Hf$_3$V$_2$In [Cmmm, orthorhombic] by HISS => minimum optical phonon frequency ω$_{min}$ at the Γ point (imaginary modes negative) 46.93 1/cm
LaAlSi [I4$_1$md, tetragonal] by r²SCAN => mass density 4.670 g/cm3, average nearest-neighbour interatomic distance 2.718 angstrom, unit-cell edge length a 4.338 angstrom, unit cell dimension c 14.66 angstrom, avg. NN distance at the Al site (3 neighbors) 2.474 angstrom [observed: a = 4.306, c = 14.664 Å (single crystal, 150 K, single-crystal X-ray diffraction)]
TiHf$_2$B$_6$ [P6/mmm, hexagonal], on the lattice of ScHf2B6 by WC => average DOS within approximately ±0.2 eV of the Fermi level 0.121 states/eV per atom
zinc-blende Si$_{0.5}$Ge$_{0.5}$, +1% biaxial strain in the (110) plane by LDA => strain energy E$_s$ 2.417 meV per atom, avg. in-plane stress (+ = tension) 1.862 GPa
BaPdAgSnGe [Imm2, orthorhombic] by GGA-PBEsol => minimum optical phonon frequency ω$_{min}$ at the Γ point (imaginary modes negative) -27.25 1/cm
ordered Ta$_{1.5}$Nb$_{1.5}$Ir [R32, rhombohedral] by MACE-MPA-0 (machine-learned potential) => elastic stiffness coefficient c$_{44}$ 92.69 GPa, Hill-averaged Poisson ratio 0.348, longitudinal wave speed c$_L$ in a polycrystal 4.970 km s⁻¹, aggregate shear-wave velocity V$_S$ 2.400 km s⁻¹, Θ$_D$ (elastic) 311.2 K
BaZn$_2$AgGe [I4mm, tetragonal], on the lattice of BaMg2AgGe by BEEF-vdW => average DOS within approximately ±0.2 eV of the Fermi level 0.445 states/eV per atom
Cs3RbCu2P2 [Pm] by r2SCAN+D3(BJ) (remark: doubtful: it includes the strain energy of another functional's geometry) => formation energy per atom -0.39 eV atom⁻¹
ordered Rb$_{0.5}$K$_{0.5}$ScS$_2$ [P$\bar{6}$m2, hexagonal] by PET-OMAD-S (machine-learned potential) => bulk modulus K 51 GPa
chalcopyrite MgSnAs$_2$ [I$\bar{4}$2d, tetragonal] by PBEsol+D3 => calculated electronic band gap 0.43 eV
VTiCN [R3m, rhombohedral] by GGA-PBEsol => average DOS within approximately ±0.2 eV of the Fermi level 0.410 states/eV per atom, Fermi velocity averaged over the Fermi surface 4.386 10⁵ m/s, isotropically averaged Drude plasma energy 5.108 eV, basal-plane Drude plasma energy ħω_p 5.499 eV, ω$_p$ ∥ c 4.219 eV, product of resistivity and electron mean free path, averaged over directions 9.296 10⁻¹⁶ Ω m²
Zr$_6$NiGa$_2$ [P$\bar{6}$2m, hexagonal], at 2 GPa by OFR2 => average DOS within approximately ±0.2 eV of the Fermi level 1.103 states/eV per atom
Mn$_2$InP$_2$ [Cmmm, orthorhombic] by PBEsol+DMFT (remark: not the ground state) => long-time d-shell moment in the paramagnet (maximum over sites) 1.223 μ_B, largest unscreened (instantaneous) d-shell local moment 2.241 μ_B, quasi-particle mass in units of the bare band mass 2.491
ZnAl2GeN4 [Pm], on the lattice of ZnAl2SnN4 by GGA-PBEsol (remark: without LO-TO splitting) => maximum zone-center phonon frequency (no LO-TO splitting) 728 1/cm
Zr$_2$N [I4$_1$/amd, tetragonal] by HSEsol => calculated electronic band gap 0.00 eV
TaPd6In [P4/mmm] by PET-OMat-S (machine-learned potential) => mean atomic volume 16.0 Å³ per atom
RbCuCl$_2$ [P4/nmm, tetragonal] by r²SCAN => mean atomic volume 25.4 Å³ per atom
AlBN$_2$ [Cm, monoclinic], +1.5% biaxial strain in the (001) plane by LDA => mean atomic volume 9.0 Å³ per atom
YPtAuAg [I$\bar{4}$m2, tetragonal], -0.5% uniaxial strain along [001] by r2SCAN+rVV10 => average DOS within approximately ±0.2 eV of the Fermi level 0.443 states/eV per atom, Fermi velocity averaged over the Fermi surface 5.202 10⁵ m/s, strain energy E$_s$ 0.146 meV per atom, axial stress under uniaxial loading (tensile positive) -0.399 GPa
ordered Hf$_{0.5}$Ti$_{0.5}$SiO$_4$ [I$\bar{4}$m2, tetragonal] by HSE06 => calculated electronic band gap 4.32 eV
La$_2$In$_3$AgS$_8$ [Imm2, orthorhombic] by r²SCAN => reciprocal of the direction-averaged inverse hole effective mass 1.102 m0, maximum zone-centre phonon frequency ω$_{max}$ of the modelled cell 329.3 1/cm, formation energy referenced to the F$\bar{4}$3m phases of La$_5$AgS$_8$ and In$_5$AgS$_8$ 66.80 meV per atom
YScSe$_2$ [R3m, rhombohedral] by PET-MAD-S 1.6 (machine-learned potential) (remark: without LO-TO splitting) => maximum zone-center phonon frequency (no LO-TO splitting) 242 1/cm
PtNiCu$_2$ [I4/mmm, tetragonal] by r2SCAN+rVV10 => average DOS within approximately ±0.2 eV of the Fermi level 1.044 states/eV per atom, isotropically averaged Drude plasma energy 6.098 eV, basal-plane Drude plasma energy ħω_p 6.370 eV, ω$_p$ ∥ c 5.515 eV, product of resistivity and electron mean free path, averaged over directions 7.146 10⁻¹⁶ Ω m², ρλ figure of merit for basal-plane transport 6.316 10⁻¹⁶ Ω m²
AuAg$_2$Sn [C2/m, monoclinic] by r²SCAN => mean atomic volume 18.9 Å³ per atom
ordered Sr$_{0.5}$Ca$_{0.5}$S$_2$ [P2/c, monoclinic] by optB88-vdW => mean atomic volume 24.6 Å³ per atom
ordered Mg$_{0.5}$Zn$_{0.5}$SnAs$_2$ [I$\bar{4}$, tetragonal] by GGA-PBEsol => mean atomic volume 26.2 Å³ per atom
ordered Cs$_{0.25}$K$_{0.75}$H [I4/mmm, tetragonal], +1.6% biaxial strain in the (001) plane by r²SCAN => minimum optical phonon frequency ω$_{min}$ at the Γ point (imaginary modes negative) 55.79 1/cm, one-third of the trace of the high-frequency dielectric tensor 2.649, n$_∞$ (orientational average) 1.628, optical anisotropy Δn (n$_e$ − n$_o$) -0.009
Si$_3$CSn$_2$ [Imm2, orthorhombic], -0.75% biaxial strain in the (100) plane by PET-OMAD-S (machine-learned potential) => mean atomic volume 20.2 Å³ per atom
ordered AlP$_{0.8}$As$_{0.2}$ [Imm2, orthorhombic] by GGA-PBEsol => reciprocal of the direction-averaged inverse hole effective mass 0.437 m0, isotropic shear modulus μ (Hill approximation) 44.45 GPa, E$_{VRH}$ 113.3 GPa, Hill-averaged Poisson ratio 0.275, empirically estimated Vickers hardness 6.711 GPa
Cu$_3$Sn$_2$S$_2$ [R$\bar{3}$m, rhombohedral] by PET-OMat-S (machine-learned potential) => isotropic shear modulus μ (Hill approximation) 17.23 GPa, E$_{VRH}$ 45.38 GPa, elastic stiffness coefficient c$_{11}$ 58.79 GPa, elastic stiffness coefficient c$_{12}$ 25.70 GPa, elastic stiffness coefficient c$_{13}$ 30.15 GPa, elastic stiffness coefficient c$_{33}$ 90.61 GPa
Li$_3$ScPd$_4$ [Im$\bar{3}$m, cubic] by LDA => formation energy per atom -0.59 eV atom⁻¹
LaW$_2$Al$_4$ [I4/mmm, tetragonal] by HSE06 => formation energy per atom -0.24 eV atom⁻¹